First-principles data

Compound & Space group & System & Theory & Result & expt. \\
\hline
Hf3CN2 & C2/m & - & DFT-r2SCAN & density 13.49 g/cm³; mean distance to the nearest neighbour 2.254 Å; lattice constant a 10.19 Å; lattice constant b 4.543 Å; lattice constant c 6.451 Å; β of the conventional cell 108.3 ° & - \\
B2 NiZn & - & - & DFT-PBEsol & density 9.000 g/cm³; mean distance to the nearest neighbour 2.459 Å; lattice constant a 2.839 Å; mean distance from the Ni site to its 8 nearest neighbours 2.459 Å & a = 2.914 Å (β, CsCl type, high-temperature phase, above 890°) \\
NbSe$_{4}$Ti & R$\bar{3}$m, No. 166 & - & DFT-PBEsol & density 6.712 g/cm³; mean distance to the nearest neighbour 2.582 Å; lattice constant a 4.779 Å; lattice constant c 17.14 Å; mean distance from the Se site to its 4 nearest neighbours 2.725 Å & - \\
AsGa$_{2}$N$_{4}$Sb$_{3}$ & Imm2, No. 44 & - & DFT-r2SCAN & density 5.987 g/cm³; mean distance to the nearest neighbour 2.080 Å; lattice constant a 3.179 Å; lattice constant b 3.324 Å; lattice constant c 33.36 Å; mean distance from the Sb site to its first shell of neighbours 2.399 Å & - \\
B1 sodium bromide & - & - & DFT-PBEsol & density 3.277 g/cm³; mean distance to the nearest neighbour 2.965 Å; lattice constant a 5.930 Å; mean distance from the Br site to its 6 nearest neighbours 2.965 Å & density = 3.26 g/cm³ (298 K), a = 5.96 Å (cubic, single crystal) \\
Hg$_{4}$SSe$_{3}$ & P$\bar{4}$3m, No. 215 & -2.4% biaxial strain in the (001) plane & DFT-PBEsol & density 8.018 g/cm³; mean distance to the nearest neighbour 2.591 Å; shortest distance from S to its first shell of neighbours 2.557 Å; longest distance from S to its first shell of neighbours 2.557 Å; strain normal to the (001) plane 3.578 % & - \\
In6AlP7 & R3m & - & DFT-PBE & density 4.324 g/cm³; mean distance to the nearest neighbour 2.532 Å; lattice constant a 4.167 Å; lattice constant c 71.48 Å; mean distance from the In site to its 4 nearest neighbours 2.567 Å & - \\
H$_{3}$LaO$_{3}$ & P6$_{3}$, No. 173 & - & DFT-PBEsol & density 4.633 g/cm³; mean distance to the nearest neighbour 1.199 Å; lattice constant a 6.436 Å; lattice constant c 3.796 Å; mean distance from the La site to its 12 nearest neighbours 2.599 Å & H3LaO3 (P63/m): density = 4.44 g/cm³ \\
NbZrV2Si4 & Pmm2 & - & DFT-r2SCAN & density 5.462 g/cm³; mean distance to the nearest neighbour 2.515 Å; lattice constant a 3.548 Å; lattice constant b 7.199 Å; lattice constant c 4.741 Å; mean distance from the Nb site to its 12 nearest neighbours 2.833 Å & - \\
Sb$_{2}$Sc$_{2}$SeTe$_{5}$ & Cm, No. 8 & - & PBE+D3(BJ) & density 5.947 g/cm³; mean distance to the nearest neighbour 2.853 Å; lattice constant a 20.02 Å; lattice constant b 4.106 Å; lattice constant c 7.187 Å; β of the conventional cell 96.69 ° & - \\
triple perovskite barium cobalt tantalate & - & - & DFT-r2SCAN & density 7.928 g/cm³; mean distance to the nearest neighbour 2.165 Å; lattice constant a 5.769 Å; lattice constant c 7.098 Å; mean distance from the Co site to its 6 nearest neighbours 2.113 Å & a = 5.775, c = 7.091 Å (hexagonal (trigonal) triple perovskite, 300 K, powder XRD) \\
GeO$_{8}$Si$_{2}$Zr & Pm, No. 6 & - & DFT-PBEsol & density 5.106 g/cm³; mean distance to the nearest neighbour 1.840 Å; lattice constant a 4.392 Å; lattice constant b 2.873 Å; lattice constant c 8.970 Å; β of the conventional cell 90.02 ° & - \\
Ca$_{5}$OSe$_{4}$ & I4/mmm, No. 139 & - & DFT-PBEsol & density 3.786 g/cm³; mean distance to the nearest neighbour 2.676 Å; lattice constant a 4.072 Å; lattice constant c 28.16 Å; mean distance from the Se site to its 6 nearest neighbours 2.905 Å & - \\
AlN$_{2}$Sc & C2/m, No. 12 & - & DFT-PBEsol & density 4.231 g/cm³; mean distance to the nearest neighbour 2.047 Å; lattice constant a 10.05 Å; lattice constant b 3.048 Å; lattice constant c 8.467 Å; β of the conventional cell 114.8 ° & - \\
KLaO$_{6}$Sn$_{2}$ & Pmm2, No. 25 & - & DFT-PBE & density 6.116 g/cm³; mean distance to the nearest neighbour 2.206 Å; lattice constant a 4.098 Å; lattice constant b 8.267 Å; lattice constant c 4.099 Å; mean distance from the Sn site to its 6 nearest neighbours 2.071 Å & - \\
HgS$_{2}$Sn & P4mm, No. 99 & - & rev-vdW-DF2 & density 6.397 g/cm³; mean distance to the nearest neighbour 2.639 Å; lattice constant a 5.113 Å; lattice constant c 3.807 Å; mean distance from the Hg site to its 4 nearest neighbours 2.561 Å & - \\
ZrCrMo4N6 & P3m1 & - & DFT-PBE & density 8.312 g/cm³; mean distance to the nearest neighbour 2.156 Å; lattice constant a 2.889 Å; lattice constant c 16.89 Å; mean distance from the Zr site to its 6 nearest neighbours 2.305 Å & - \\
CdGa2Pb2 & Cmmm & - & r2SCAN+D3(BJ) & density 8.763 g/cm³; mean distance to the nearest neighbour 2.876 Å; lattice constant a 3.258 Å; lattice constant b 25.31 Å; lattice constant c 3.062 Å; mean distance from the Pb site to its 8 nearest neighbours 3.201 Å & - \\
SnSiO4 & Pnc2 & - & DFT-PBEsol & density 5.951 g/cm³; mean distance to the nearest neighbour 1.793 Å; lattice constant a 4.872 Å; lattice constant b 4.470 Å; lattice constant c 5.402 Å; mean distance from the Si site to its 6 nearest neighbours 1.844 Å & - \\
MgZnS2 & P4/mmm & - & DFT-r2SCAN & density 3.786 g/cm³; mean distance to the nearest neighbour 2.564 Å; lattice constant a 3.626 Å; lattice constant c 5.130 Å; mean distance from the Zn site to its 6 nearest neighbours 2.564 Å & - \\
LuO$_{8}$ScTa$_{2}$ & P2, No. 3 & - & DFT-r2SCAN & density 8.103 g/cm³; mean distance to the nearest neighbour 1.966 Å; lattice constant a 4.919 Å; lattice constant b 5.714 Å; lattice constant c 5.180 Å; β of the conventional cell 92.49 ° & - \\
sulfur (S) & Pbam, No. 55 & at 4.5 GPa & DFT-PBEsol & density 3.053 g/cm³; mean distance to the nearest neighbour 2.087 Å; shortest distance from S to another atom 2.087 Å & S (octahedral (orthorhombic), Fddd) at ambient pressure: density = 2.07 g/cm³ (273 K) \\
FeSi-type manganese monosilicide & - & -0.5% biaxial strain in the (001) plane & DFT-PBE & density 5.980 g/cm³; mean distance to the nearest neighbour 2.283 Å; shortest distance from Si to its first shell of neighbours 2.283 Å; longest distance from Si to its first shell of neighbours 2.802 Å; strain normal to the (001) plane 0.298 % & unstrained MnSi (P213): density = 5.9 g/cm³ (given as specific gravity) \\
HfN$_{4}$Nb$_{2}$Ta & P3m1, No. 156 & P3m1 order with 10% unlike pairs & DFT-PBE & density 11.37 g/cm³; mean distance to the nearest neighbour 2.216 Å; lattice constant a 3.018 Å; lattice constant c 22.26 Å & - \\